compound, symmetry, system, functional, remark, result, experimental value
Ti2ZnAl, "P4/mmm, #123", "(110)-oriented surface, 7.9 Å film", r2SCAN meta-GGA, -, mean nearest-neighbour distance 2.735 Å; separation of the film's two opposite outermost atomic planes 6.005 Å; minimum atomic pair distance r_min 2.714 Å, -
3R-ScCuO2, -, "substitutional gold on the copper site (Au_Cu), 25% Au", B1WC, -, calculated largest eigenvalue gap in the neighborhood of the Fermi level 3.286 eV; calculated energy separation between the highest filled and lowest empty states 3.286 eV, "undoped ScCuO2 (3-layer polytype, R-3m): optical gap 3.88 eV (powder, UV-vis absorption spectra)"
Ga5AlN4As2, "Cm, #8", "neutral arsenic vacancy (V_As) (next to 2 Al and 2 Ga), 36-atom cell", r2SCAN meta-GGA, doubtful, net spin magnetization integrated over the cell 0.333 μB; maximum local spin moment 0.020 μB, -
Sc6NbO12, "R-3, #148", "neutral oxygen self-interstitial (O_i), 38-atom cell, from the pure elements", r2SCAN meta-GGA, -, defect formation enthalpy ΔH_f 0.82 eV, -
In2Al4AsSb5, P1, "Zn substituting for In (next to 1 As and 3 Sb), 1 in 4", r2SCAN meta-GGA, doubtful, substitution energy 0.52 eV, -
Sc3InN4, Pmmn, "(100) surface, 8.0 Å film", r²SCAN+D3(BJ)-ATM+SOC, -, E_surf 2.93 J/m², -
GdPt2In, "P63/mmc, #194", "(10-10)-oriented surface, 11.8 Å film", HSE06 hybrid DFT, -, N(E) within ~0.2 eV of E_F 0.405 states/eV per atom; spin polarization ratio near the Fermi energy 3.54 %; maximum local spin moment 7.134 μB, -
Pt2Ag, -, "(11-20) surface slab, about 12 Å thick ({110} on the underlying cubic axes), with Au for the outermost Ag", optPBE-vdW, -, work function Φ 5.42 eV, -